Calculated properties

Q: What does r2SCAN+D3(BJ) give for Se-site Br in WSSe (space group P-3m1, trigonal) (1/8 substitution)?
A: The a is 3.223 Å, the lattice constant c is 12.85 Å, the mean distance between the dopant and its 3 nearest neighbours is 2.645 Å and the volumetric strain based on volume per atom is 0.175 %.

Task: estimate the PBE+D3(BJ) result for S-site As (site 2 of 3) in PtTaS<sub>3</sub>Se (space group P3m1, trigonal) (1/12 substitution).
Answer: substitution energy E<sub>sub</sub> 0.86 eV

Task: estimate the DFT-PBEsol result for In-site Hg (site 3 of 3) in GaIn<sub>3</sub>S<sub>6</sub> (space group R3, rhombohedral) (1/9 substitution).
Answer: a 6.460 Å, lattice constant c 17.39 Å, mean distance between the dopant and its 6 nearest neighbours 2.700 Å and volumetric strain based on volume per atom 0.336 %

Q: What does DFT (LDA) give for the GaInN<sub>2</sub> (11-20) surface (space group P3m1, trigonal) (d<sub>slab</sub> = 6.7 Å)?
A: The E<sub>vac</sub> − E<sub>CBM</sub> is 4.96 eV.

Q: What does PBE+D3(BJ) give for a neutral O self-interstitial in AlInMgO<sub>4</sub> (space group Imma, orthorhombic) (supercell size: 28 atoms, reference: pure elements) (remark: doubtful: it includes the strain energy of another functional's geometry)?
A: The defect formation energy is 1.30 eV.

Q: What does DFT-PBE give for the Nb<sub>6</sub>AsP<sub>5</sub> (010) surface (space group Imm2, orthorhombic) (d<sub>slab</sub> = 5.0 Å)?
A: The electron work function is 4.71 eV.

Task: estimate the DFT (LDA) result for the AlGaN<sub>2</sub> (100) surface (space group Pmn2<sub>1</sub>, orthorhombic) (d<sub>slab</sub> = 6.3 Å).
Answer: E<sub>vac</sub> − E<sub>CBM</sub> 3.96 eV

Q: What does DFT (LDA) give for the AgNi (10-10) surface (space group R-3m, rhombohedral) (d<sub>slab</sub> = 6.2 Å) (remark: doubtful: it includes the strain energy of another functional's geometry)?
A: The specific surface energy is 1.75 J m-2.

Q: What does PET-MAD-S 1.6 (machine-learned potential) give for P-site S in molybdenum phosphide (space group P3m1, trigonal) (1/18 substitution)?
A: The substitution energy E<sub>sub</sub> is 0.49 eV.

Task: estimate the BLYP result for N substituting for C (site 4 of 4) in VSi3C4 (space group P3m1) (1 in 16).
Answer: density of electronic states g(E) within roughly 0.4 eV on either side of the Fermi level 0.281 states/eV per atom, total spin moment per cell 0.004 Bohr magnetons and highest spin moment of any atom 0.001 Bohr magnetons

Q: What does DFT (r2SCAN) give for CoFe<sub>3</sub> (space group Immm, orthorhombic)?
A: The density of electronic states g(E) within roughly 0.2 eV on either side of the Fermi level is 0.335 states/eV per atom, the average v<sub>F</sub> is 5.486 10⁵ m/s, the degree of spin polarisation around E<sub>F</sub> is -29.40 % and the highest spin moment of any atom is 2.757 Bohr magnetons.

Task: estimate the MACE-MPA-0 (machine-learned potential) result for the (110) surface of TiCo2Be (space group Fm-3m) (5.9 Å film).
Answer: specific surface energy 2.27 J m-2

Q: What does MACE-MPA-0 (machine-learned potential) give for InGa2AlO6 (space group Cm)?
A: The Voigt–Reuss–Hill shear modulus is 64.21 GPa, the Young's modulus (Voigt–Reuss–Hill average) is 167.3 GPa, the highest zone-center phonon frequency of the computed cell is 739.7 1/cm, the mixing enthalpy with respect to Cm Ga<sub>3</sub>AlO<sub>6</sub> and Cm In<sub>3</sub>AlO<sub>6</sub> is -10.59 meV atom⁻¹, the Poisson's ratio (Voigt–Reuss–Hill average) is 0.302 and the aggregate compressional wave velocity V<sub>P</sub> is 6.478 km s⁻¹.

Task: estimate the DFT (r2SCAN) result for a sheet of 1T-SnSe2 (space group P-3m1) (2 layers).
Answer: E<sub>vac</sub> − E<sub>CBM</sub> 5.32 eV
In experiments on SnSe2 (P-3m1), the electron affinity is 5.18 eV (n-type).

Q: What does DFT-PBEsol give for Sn-site In in TiSnBa<sub>2</sub>O<sub>6</sub> (space group Fm-3m, cubic) (1/4 substitution) (remark: doubtful: it includes the strain energy of another functional's geometry)?
A: The substitution energy E<sub>sub</sub> is 1.76 eV.

Task: estimate the DFT (LDA) result for VZr<sub>3</sub>N<sub>4</sub> (space group P4/mmm, tetragonal).
Answer: density of electronic states g(E) within roughly 0.4 eV on either side of the Fermi level 0.339 states/eV per atom and highest spin moment of any atom 1.749 Bohr magnetons

Task: estimate the DFT-PBEsol result for Hf-site Sc in AlNbHfC (space group P-3m1, trigonal) (x_Sc = 25%).
Answer: density of electronic states g(E) within roughly 0.4 eV on either side of the Fermi level 0.403 states/eV per atom

Q: What does DFT-PBEsol give for Bi-site Ge in BiRh<sub>2</sub> (space group Fm-3m, cubic) (1/8 substitution)?
A: The density of electronic states g(E) within roughly 0.4 eV on either side of the Fermi level is 0.592 states/eV per atom.

Task: estimate the DFT (LDA) result for Ta substituting for Ti in Pb2NbTiO6 (space group P4/mmm) (1 in 4).
Answer: density of electronic states g(E) within roughly 0.4 eV on either side of the Fermi level 0.282 states/eV per atom

Q: What does HSE06@PBE give for the (0001) surface of corundum-type In2O3 (space group R-3c) (7.4 Å film)?
A: The valence band maximum below the vacuum level is 7.74 eV.
In experiments on In2O3 (Ia-3), the ionisation energy is 8.15 eV.

Task: estimate the DFT-PBEsol result for the CoRh (10-10) surface (space group R-3m, rhombohedral) (d<sub>slab</sub> = 3.8 Å).
Answer: density of electronic states g(E) within roughly 0.2 eV on either side of the Fermi level 1.638 states/eV per atom, degree of spin polarisation around E<sub>F</sub> -41.26 % and highest spin moment of any atom 2.078 Bohr magnetons

Task: estimate the DFT-PBE result for the (110) surface of tetragonal WSi2 (space group I4/mmm) (13.7 Å film).
Answer: electron work function 4.32 eV
As measured, WSi2 (I4/mmm) has a work function of 4.7 eV (300 K).

Task: estimate the PET-OMAD-S (machine-learned potential) result for GaBi<sub>2</sub>LaBr<sub>3</sub> (space group P4/mmm, tetragonal).
Answer: highest zone-center phonon frequency of the computed cell 150.4 1/cm

Q: What does PBE0@PBE give for ZnMg<sub>2</sub>O<sub>3</sub> (space group P-3m1, trigonal)?
A: The calculated widest gap in the density of states around E<sub>F</sub> is 5.718 eV and the calculated HOMO-LUMO energy gap ΔE<sub>HL</sub> is 5.718 eV.

Q: What does DFT-PBEsol give for a neutral Mn vacancy (site 1 of 2) in D022 Mn3Ga (space group I4/mmm) (32-atom cell)?
A: The density of electronic states g(E) within roughly 0.4 eV on either side of the Fermi level is 0.904 states/eV per atom, the degree of spin polarisation around E<sub>F</sub> is -36.75 %, the total spin moment per cell is 10.54 Bohr magnetons and the highest spin moment of any atom is 2.642 Bohr magnetons.

Task: estimate the DFT-PBE result for a two-dimensional structure of Si<sub>5</sub>GeAs<sub>3</sub>P<sub>3</sub>.
Answer: E<sub>vac</sub> − E<sub>CBM</sub> 3.88 eV

Task: estimate the DFT (r2SCAN) result for cubic calcium stannate.
Answer: Voigt–Reuss–Hill shear modulus 95.96 GPa, Young's modulus (Voigt–Reuss–Hill average) 242.9 GPa, single-crystal elastic constant C11 342.1 GPa, single-crystal elastic constant C12 88.11 GPa, single-crystal elastic constant C44 79.47 GPa and Poisson's ratio (Voigt–Reuss–Hill average) 0.266
In the lab, CaSnO3 (Pnma) shows a shear modulus of 89.3 GPa (powder, ultrasonic interferometry).

Q: What does HSE06@PBE give for a two-dimensional structure of α-germanium selenide (2-layer-thick film)?
A: The valence band maximum below the vacuum level is 4.76 eV.
Experimentally, GeSe (orthorhombic (GeS-type, Pnma)) has an ionisation energy of 5.47 eV (photoemission).

Q: What does DFT-PBE give for a neutral Bi vacancy defect in BiCuOTe (space group P4/nmm, tetragonal) (32-site supercell)?
A: The mean outward relaxation of the nearest neighbours around the defect is 0.204 Å and the largest host-atom relaxation distance is 0.206 Å.

Q: What does MACE-MPA-0 (machine-learned potential) give for neutral antisite Fe on the Hf sublattice (13-fold site) in Ga<sub>2</sub>FeHf<sub>6</sub> (space group P-62m, hexagonal) (supercell size: 27 atoms, reference: pure elements)?
A: The defect formation energy is 1.39 eV.

Task: estimate the WC result for a neutral S vacancy in a sheet of TaS2 (under +4% of biaxial strain in its plane, 36-atom cell) (remark: doubtful).
Answer: electron work function 5.92 eV

Task: estimate the DFT-PBEsol result for TiSiN2O (space group Cc) (remark: doubtful).
Answer: effective mass of electrons 4.54 m_e